Simulation summary

| formula | space group | case | theory | remark | ω_max(Γ) [cm^-1] | lab value |
|---|---|---|---|---|---|---|
| ordered Sn₀.₅Ge₀.₅S | P4/mmm | - | LDA | without LO-TO splitting | 181 | - |
| GaInSeTe | R3m | - | LDA | without LO-TO splitting | 253 | - |
| rutile GeO₂ | - | at 12 gigapascals | PBEsol+D3(BJ) | without LO-TO splitting | 913 | GeO2 (rutile, P42/mnm) at ambient pressure: highest zone-centre phonon = 870 cm⁻¹ (single crystal, nonpolarized backscattering Raman) |
| ordered AlSb₀.₇₅P₀.₂₅ | P-43m | - | r2SCAN | without LO-TO splitting | 364 | - |
| AlVB₄ | Pmmm | - | MACE-MPA-0 (machine-learned potential) | without LO-TO splitting | 862 | - |
| Al₈Cu₃Ru | C222 | - | PET-MAD-S 1.6 (machine-learned potential) | without LO-TO splitting | 365 | - |
| ZrSe₂ | Fm-3m | - | vdW-DF-cx | without LO-TO splitting | 165 | - |
| InScY₂N₄ | R3m | - | PBEsol | without LO-TO splitting | 586 | - |
| Sn₃Sr₂BaO₉ | P-3m1 | - | MACE-MPA-0 (machine-learned potential) | without LO-TO splitting | 735 | - |
| ordered Ge₀.₅Sn₀.₅O₂ | Cmmm | under uniaxial strain of -1.5% in the [010] direction | rigid-ion Morse (force field) | without LO-TO splitting | 938 | - |
| ordered Zr₀.₅Hf₀.₅N | P4/mmm | - | PBEsol | without LO-TO splitting | 526 | - |
| In₂O₂Te | I4/mmm | - | PBE | without LO-TO splitting | 517 | - |
| SMoO6 | P4/mbm | - | PET-OMat-S (machine-learned potential) | without LO-TO splitting | 967 | - |
| inverse perovskite InTi₃C | - | - | PBEsol | without LO-TO splitting | 667 | - |
| IrO₂ | Pa-3 | +2% biaxial strain parallel to (111) | PET-OMat-S (machine-learned potential) | without LO-TO splitting | 660 | unstrained IrO2 (rutile, P42/mnm): highest zone-centre phonon = 752 cm⁻¹ (A1g, highest of Raman-active modes only, Raman scattering) |
| ordered HfS₀.₅Se₁.₅ | P3m1 | -1.5% biaxial strain parallel to (0001) | MACE-MPA-0+D3(BJ) (machine-learned potential) | without LO-TO splitting | 315 | - |